Task: estimate the HSE06+D3 result for monoclinic ZrCl3 (zirconium trichloride) in C2/m, No. 12.
Answer: calculated bandgap 1.14 eV

Task: estimate the HSE06 result for monoclinic CaBe2P2O8 in P2_1/c, No. 14.
Answer: calculated bandgap 7.87 eV

Q: What does HSE06 give for rhombohedral Rb2Ge2Si2O7 in R-3m, No. 166?
A: The calculated bandgap is 4.83 eV.

Task: estimate the DD-r2SCANH with spin-orbit coupling result for triclinic Hf3GeO8 in P1, No. 1.
Answer: calculated bandgap 6.88 eV

Q: What does r2SCAN+rVV10 give for rhombohedral LiGeI3 in R3c, No. 161?
A: The calculated bandgap is 1.58 eV.

Q: What does evGW0 give for TlAlTe2 in I4/mcm?
A: The calculated bandgap is 1.31 eV.

Q: What does G0W0 with spin-orbit coupling give for rhombohedral Au2RbCs in R-3m, No. 166?
A: The calculated bandgap is 3.82 eV.

Q: What does G0W0 with spin-orbit coupling give for hexagonal ScAuO2 in P6_3/mmc, No. 194?
A: The calculated bandgap is 3.24 eV.

Q: What does DD-r2SCANH with spin-orbit coupling give for monoclinic Tl2Si2O7 in C2/m, No. 12?
A: The calculated bandgap is 3.74 eV.

Q: What does HSE06 give for Ac(HF2)3 in Pm-3?
A: The calculated bandgap is 10.31 eV.

Task: estimate the HSE06+D3 result for orthorhombic ScCuBaTe3 in Cmcm, No. 63.
Answer: calculated bandgap 0.71 eV

Q: What does HSE06 give for orthorhombic AgCuNa4Sb2 in Amm2, No. 38?
A: The calculated bandgap is 1.00 eV.

Q: What does r2SCAN+rVV10 give for triclinic Sc2YSe3Cl3 in P-1, No. 2?
A: The calculated bandgap is 2.00 eV.

Task: estimate the HSE06 result for rhombohedral TlRbO2 in R-3m, No. 166.
Answer: calculated bandgap 2.03 eV

Q: What does HSE06+D3 give for rhombohedral WTe2 (tungsten ditelluride) in R3m, No. 160?
A: The calculated bandgap is 1.08 eV.
When WTe2 (1T' monolayer, Pmn21) is measured, the band gap is 0.06 eV (monolayer, film, ARPES).

Task: estimate the r2SCAN result for monoclinic K2NbO4H in Cm, No. 8.
Answer: calculated bandgap 2.45 eV

Q: What does r2SCAN give for cubic WCu6SiSe8 in F-43m, No. 216?
A: The calculated bandgap is 1.05 eV.

Q: What does HSE06 give for monoclinic TaAcO4 in P2_1/c, No. 14?
A: The calculated bandgap is 5.06 eV.

Task: estimate the HSE06 result for monoclinic ErTlP2Se6 in P2_1, No. 4 (remark: 4f levels left out).
Answer: calculated bandgap 2.06 eV
In experiments on it, the band gap is 2.13 eV (powder, diffuse reflectance).

Task: estimate the an optimally tuned hybrid with spin-orbit coupling result for tetragonal SnPbLi2S4 in I-42m, No. 121.
Answer: calculated bandgap 2.32 eV

Q: What does r2SCAN give for trigonal Al7Y3C7 in P-3, No. 147?
A: The calculated bandgap is 0.00 eV.

Task: estimate the HSE06 result for Sr2IrNbO6 in I4/m.
Answer: calculated bandgap 2.60 eV

Q: What does HSE06 give for LiMgBr3 in R-3?
A: The calculated bandgap is 5.60 eV.

Task: estimate the G0W0 with spin-orbit coupling result for monoclinic CsLiMoO4 (cesium lithium molybdate) in Cm, No. 8.
Answer: calculated bandgap 7.45 eV
In experiments on CsLiMoO4 (F-43m), the optical gap is 4.2 eV (single crystal, optical absorption edge).

Q: What does HSE06 give for orthorhombic AgAcBaO3 in Pmmn, No. 59?
A: The calculated bandgap is 1.75 eV.

Task: estimate the HSE06 with spin-orbit coupling result for PdGeS in R3.
Answer: calculated bandgap 0.78 eV

Task: estimate the HSE06 result for tetragonal CuKH3 in I4/mmm, No. 139.
Answer: calculated bandgap 1.12 eV

Task: estimate the HSE06 result for monoclinic BiBr3 (bismuth bromide) in C2/m, No. 12.
Answer: calculated bandgap 3.45 eV

Q: What does DD-r2SCANH with spin-orbit coupling give for orthorhombic InCdPS in Pmn2_1, No. 31?
A: The calculated bandgap is 1.78 eV.

Q: What does G0W0 with spin-orbit coupling give for orthorhombic Li2SiS3 in Cmc2_1, No. 36?
A: The calculated bandgap is 5.15 eV.

Q: What does HSE06 give for monoclinic Sn3BiSe4Br in Cm, No. 8?
A: The calculated bandgap is 0.79 eV.

Task: estimate the r2SCAN+rVV10 result for tetragonal BiThSb in P4/nmm, No. 129.
Answer: calculated bandgap 0.00 eV